DFT results

ordered Cd0.2Mg0.8O (#119), -1.6% biaxial strain in the (001) plane by PBEsol -> theoretical band gap 1.79 eV
chalcopyrite zinc germanium arsenide, -2% uniaxial strain along [001] by PBE -> lowest optical phonon at the zone centre (negative if imaginary) 65.35 cm⁻¹
chalcopyrite zinc tin antimonide, +1.6% uniaxial strain along [001] by r2SCAN -> volume 31.7 Å³/atom
CaIn2Si2 (P4mm), +3% biaxial strain in the (001) plane by MACE-MPA-0 (machine-learned potential) -> volume 28.8 Å³/atom
ordered In0.5Ga0.5YN2 (#111) by SevenNet-l3i5+D3(BJ) (machine-learned potential) -> shear modulus (Hill average) 33.83 GPa, Young's modulus (Hill average) 93.60 GPa, elastic constant C11 164.6 GPa, elastic constant C12 117.9 GPa, elastic constant C13 120.4 GPa, elastic constant C33 157.2 GPa
zinc-blende GaN (F-43m), at 3 GPa by r2SCAN -> theoretical band gap 2.22 eV [expt.: GaN (F-43m) at ambient pressure: band gap = 3.28 eV]
CdPtH6 (R-3) by PBE -> elastic constant C33 75.58 GPa, elastic constant C44 12.58 GPa, Poisson's ratio (Hill average) 0.277, longitudinal speed of sound in a polycrystal 2.644 km/s, transverse speed of sound in a polycrystal 1.468 km/s, elastic Debye temperature 229.2 K
ordered GeS0.5Se0.5 (#11) by rev-vdW-DF2 -> hole mass (harmonic mean over directions) 0.485 m_e